Simulation summary

PET-OMat-S (machine-learned potential) predicts that PbTe (space group P6₃/mmc) has a volume of 36.0 Å³ per atom. In experiments on PbTe (Fm-3m), the volume is 29.18 Å³/atom (diffraction).

r²SCAN gives PtCaP (space group P6₃/mmc) a volume of 20.0 Å³ per atom.

r²SCAN gives Zn₂RuY (space group I4/mmm) a volume of 16.7 Å³ per atom.

HSE gives In₂Cu₂TeSeS₂ (space group P1) a volume of 24.5 Å³ per atom.

rev-vdW-DF2 predicts that Ga₃AlTe₂SSe (space group Cm) has a volume of 27.2 Å³ per atom.

HSE predicts that Sn₂FeZrHf₅ (space group Amm2) has a volume of 20.8 Å³ per atom.

r2SCAN+D4 gives La₂RbCsO₄ (space group P6̄m2) a volume of 20.3 Å³ per atom.

r²SCAN predicts that PbZnSe₂ (space group P4/mmm) has a volume of 24.6 Å³ per atom.

GGA-PBEsol gives Al₃Rh₇ (space group C2/m) a volume of 13.6 Å³ per atom.

r²SCAN gives WRh3 (space group I4/mmm) a volume of 14.1 Å³ per atom. As measured, WRh3 (P63/mmc) has a volume of 14.00 Å³/atom (diffraction).

PET-MAD-S 1.6 (machine-learned potential) gives MoSi2O6 (space group C2/c) a volume of 11.4 Å³ per atom.

PET-OMat-S (machine-learned potential) predicts that Pt₅Mg₂As₂ (space group P4/mmm) has a volume of 17.2 Å³ per atom.

GGA-PBEsol gives CuNi₄ (space group C2/m) (remark: doubtful: it relaxed to a cell whose proportions differ from the given one's by over 8%) a volume of 10.5 Å³ per atom.

r²SCAN predicts that Cu₂PdY₃ (space group P4/mmm) has a volume of 21.0 Å³ per atom.

SevenNet-l3i5+D3(BJ) (machine-learned potential) gives Sr5Au2O8 (space group I4/mmm) a volume of 15.1 Å³ per atom. Experimentally, Sr5Au2O8 (F222) has a volume of 14.97 Å³/atom (diffraction).

GGA-PBEsol gives Al₅RhIr₄ (space group P4/mmm) a volume of 13.3 Å³ per atom.

r²SCAN gives SnCe (space group P6₃/mmc) a volume of 33.3 Å³ per atom.

GGA-PBEsol gives Ga₆CaBaSiGe (space group Amm2) a volume of 21.2 Å³ per atom.

r²SCAN predicts that BiAg₄Mg₄Sb₃ (space group I4mm) has a volume of 22.5 Å³ per atom.

MACE-MPA-0 (machine-learned potential) gives Cu₂Mg₂Ca (space group P1̄) a volume of 21.8 Å³ per atom.

PET-OMAD-S (machine-learned potential) predicts that BiSrLi (space group P4/nmm) has a volume of 28.5 Å³ per atom.

MACE-MPA-0 (machine-learned potential) predicts that V6Mo2Mn (space group C2/m) has a volume of 13.6 Å³ per atom.

r²SCAN gives Rb2SnBr2Cl4 (space group I4/mmm) a volume of 31.2 Å³ per atom.

MACE-MPA-0 (machine-learned potential) gives AuRb₅O₂Te (space group P4/mmm) a volume of 34.5 Å³ per atom.

GGA-PBEsol predicts that Zn3SeTe2 (space group Cc) has a volume of 25.9 Å³ per atom.

HSE gives Cd₂Mg₄YLa (space group P4/mmm) a volume of 24.3 Å³ per atom.

HSE predicts that Mg₂GePbP₄ (space group I4̄) has a volume of 24.0 Å³ per atom.

GGA-PBEsol predicts that Ag₄RbFr₃ (space group Pmmm) has a volume of 40.0 Å³ per atom.

SevenNet-0 (machine-learned potential) gives Zn₃CdSe₂Te₂ (space group P3m1) a volume of 28.1 Å³ per atom.

rVV10 predicts that Ir₂SrBaO₆ (space group P3m1) has a volume of 14.9 Å³ per atom.

r²SCAN predicts that Rh₇CoW (space group Fmm2) has a volume of 13.7 Å³ per atom.

r²SCAN predicts that L12 Pt3In (space group Pm-3m) has a volume of 16.2 Å³ per atom. When Pt3In (Pm-3m) is measured, the volume is 15.86 Å³/atom (diffraction).